Within DFT-LDA, tetragonal intermetallic AgIn₃ (I4/mmm, No. 139) (+2% (001) biaxial strain) is found to have a calculated energy gap of 0.00 eV.

Within DFT (PBE), NiAs-type AlAs (P63/mmc) is found to have an electronic DOS in a window of about ±0.2 eV centered on the Fermi energy of 0.201 states/eV per atom, a ⟨vF⟩ of 6.833 10⁵ m/s and an energy relative to zinc blende of 246.3 meV/atom.

Within DFT (PBEsol), monoclinic CaHfNi₄Si₄ (calcium hafnium nickel silicide) (C2/m, No. 12) (-2% uniaxial strain parallel to [100]) is found to have a cell parameter a of 10.03 Å, a cell length b of 3.862 Å, a unit-cell parameter c of 7.721 Å, a ρ of 6.759 g/cm³, a ⟨dNN⟩ of 2.374 Å and a minimum distance from Ni to its nearest neighbors of 2.217 Å.

Within r2SCAN meta-GGA, monoclinic Li₃Se₂TaTe₂ (Cc, No. 9) (remark: doubtful) is found to have an electron effective mass m* of 1.38 mₑ.

tetragonal ordered Hf₀.₅Zr₀.₅GeO₄ (I-4, No. 82) was studied in HSE06@PBE, where its calculated energy gap equals 6.09 eV.

Within SevenNet-0+D3(BJ) (machine-learned potential), rhombohedral Mg₂Cd₂Zn₃S₇ (magnesium cadmium zinc sulfide) (R3m, No. 160) is found to have a C44 of 18.39 GPa, a νH of 0.349, a vL (polycrystal) of 4.969 km/s, a transverse wave speed cT in a polycrystalline solid of 2.392 km/s and a θD from elastic constants of 286.5 K.

Within DFT (PBEsol), trigonal CGe₄Si₃Sn₂ (P3m1, No. 156) (under 2 GPa) (remark: doubtful: the k-mesh, or the interpolation on it, may be too coarse) is found to have a DOS at EF of 0.258 states/eV per atom.

Measurements on In0.5Ga0.5N (alloy, wurtzite, P63mc) find a band gap of 1.75 eV (film, 295 K, optical absorption). InGaN2 (P-4m2) was studied in PBE0, where its calculated energy gap equals 1.90 eV.

Within SCAN, hexagonal intermetallic CuIr (P-6m2, No. 187) is found to have a calculated energy gap of 0.00 eV.

CdZn3S3Se (Pm) (+1% biaxial strain in the (001) plane) was studied in DFT (PBEsol), where its static dielectric constant ε0 equals 9.6.

hexagonal MoSe₂TaTe₂ (P-6m2, No. 187) (+2.4% uniaxial strain parallel to [1-100]) was studied in rev-vdW-DF2, where its cell parameter a equals 3.543 Å, its unit-cell parameter c equals 13.36 Å, its ρ equals 8.011 g/cm³, its ⟨dNN⟩ equals 2.669 Å, its minimum distance from Mo to its nearest neighbors equals 2.723 Å and its d_max from Mo to its first coordination shell equals 2.740 Å.

Within B3PW91, Cd3HgSe2Te2 (Pmm2) (-3% biaxial strain in the (001) plane, other dimensions held) is found to have a calculated energy gap of 1.41 eV.

rhombohedral InGaZnO₄ (indium gallium zinc oxide) (R3m, No. 160) (-1.6% (0001) biaxial strain) was studied in DFT (PBE), where its strain energy per atom equals 5.138 meV/atom and its mean in-plane stress σ∥ (positive = tensile) equals -4.387 GPa.

CdI2-type HfS₂ (+3% equibiaxial strain in (0001), other strain components zero) was studied in r2SCAN meta-GGA, where its electron effective mass m* equals 0.75 mₑ.

Within PET-OMat-S (machine-learned potential), orthorhombic AsBrCaMg (Pmm2, No. 25) is found to have a formation enthalpy of -1.08 eV per atom.

monoclinic La₄O₄S₃Te (Cm, No. 8) (-1% (100) biaxial strain) was studied in PET-MAD-S 1.6 (machine-learned potential), where its cell volume per atom equals 20.2 Å^3/atom.

Zn2Hg2S2TeSe (Pm) was studied in Stillinger-Weber (force field), where its cell volume per atom equals 25.3 Å^3/atom.

SnSiO4 (Pmn21) was studied in rigid-ion Morse (force field), where its cell volume per atom equals 10.1 Å^3/atom.

Experiment gives AgTaS3 (Cmc21) a volume of 18.39 Å³/atom (diffraction). rhombohedral AgTaS₃ (silver tantalum sulfide) (R3c, No. 161) was studied in r2SCAN meta-GGA, where its cell volume per atom equals 20.4 Å^3/atom.

B1 CsH was studied in DFT (PBEsol), where its static dielectric constant ε0 equals 9.7.

Within r2SCAN meta-GGA, In3GaP4 (Cm) (+0.75% biaxial strain in the (001) plane) is found to have an electron effective mass m* of 0.08 mₑ.

Experimentally, Sn (Fd-3m) has a C11 of 69 GPa (inelastic neutron scattering), a C12 of 29.3 GPa (gray tin) and a C44 of 36.2 GPa (semiconducting form). Experimentally, Sn (I41/amd) has a Young's modulus of 45 GPa (approximate). Experimentally, Sn (tetragonal, I41/amd) has a Poisson's ratio of 0.33 (298 K). Experimentally, Sn (β, I41/amd) has a shear modulus of 18.4 GPa (293 K). gray tin (Sn) was studied in PET-OMat-S (machine-learned potential), where its G_VRH equals 17.57 GPa, its aggregate Young's modulus Y (VRH) equals 44.93 GPa, its C11 equals 48.67 GPa, its C12 equals 26.43 GPa, its C44 equals 23.86 GPa and its νH equals 0.279.

When unstrained Te (hexagonal, P3121) is measured, the band gap is 0.32 eV (electrical conductivity). trigonal Te (P3121) (+2.4% uniaxial strain along [1-100], other dimensions held) was studied in DFT (PBEsol) (remark: doubtful: the gap is so narrow that the bands may be crossed or inverted), where its calculated direct gap Eg,dir equals 0.022 eV.

orthorhombic KFeHf₂O₆ (potassium iron hafnium oxide) (Amm2, No. 38) was studied in HSE06 hybrid DFT (remark: not the ground state), where its maximum local spin moment equals 3.807 Bohr magnetons.